Task: estimate the PET-OMat-S (machine-learned potential) result for Y3Sc2AlN6 in P2/m.
Answer: formation energy -1.57 eV atom⁻¹

Task: estimate the DFT (PBE) result for MnFePd2 in P4/mmm (on the lattice of MnFeNi2).
Answer: spin polarization around the Fermi energy 34.10 % and largest local magnetic moment (spin contribution) 2.535 μ_B

Q: What does DFT (PBE) give for BST50 in P4mm?
A: The lowest zone-center optical phonon frequency (negative if imaginary) is -117.6 cm-1, the average electronic part of the relative permittivity is 5.975 and the orientationally averaged refractive index in the long-wavelength limit is 2.444.
Experimentally, Ba0.5Sr0.5TiO3 (alloy, Pm-3m) has an electronic permittivity of 5.72 (298 K, square of refractive index, film deposited at 40% OMR, refractive index squared). Experimentally, Ba0.5Sr0.5TiO3 (alloy, perovskite, Pm-3m) has a refractive index of 2.19 (film, at 850 nm, average over 800-900 nm, Swanepoel envelope).

Task: estimate the DFT (PBE) result for CaCl2-type platinum dioxide ((001) plane strained biaxially by -2.4%).
Answer: unit cell dimension a 4.437 Å, unit cell dimension b 4.485 Å, unit-cell parameter c 3.232 Å, density ρ 11.72 g/cm³, mean distance to the closest neighbouring atom 2.000 Å and minimum distance from Pt to its nearest neighbors 2.000 Å
As measured, PtO2 (Pnnm) has a = 4.484, b = 4.539, c = 3.136 Å (experimental value quoted from Range et al. 1987, on the paper's own axes). As measured, unstrained PtO2 (phase not stated) has a density of 10200 kg/m³ (298 K).

Q: What does DFT (PBEsol) give for LiBaP in P-62m ((0001) plane strained biaxially by +2.4%)?
A: The perpendicular strain ε⊥ along the (0001) normal is -1.757 %.

Task: estimate the AM05 result for antiperovskite Ca3PbO ([110] axis strained uniaxially by +1%).
Answer: V/N 22.6 Å³/atom
As measured, unstrained Ca3PbO (Pm-3m) has a volume of 22.77 Å³/atom (diffraction).

Q: What does DFT (PBEsol) give for cubic barium stannate in Pm-3m?
A: The unit cell dimension a is 4.123 Å, the density ρ is 7.202 g/cm³, the mean distance to the closest neighbouring atom is 2.232 Å, the minimum distance from Sn to its nearest neighbors is 2.062 Å and the d_max from Sn to its first coordination shell is 2.062 Å.
Experimentally, it has a = 4.112 Å (cubic perovskite) and a density of 7.24 g/cm³.

Task: estimate the DFT (PBEsol) result for SrPbZr2O6 in I-42m (-1.5% biaxial strain in the (001) plane).
Answer: perpendicular strain ε⊥ along the (001) normal 0.961 %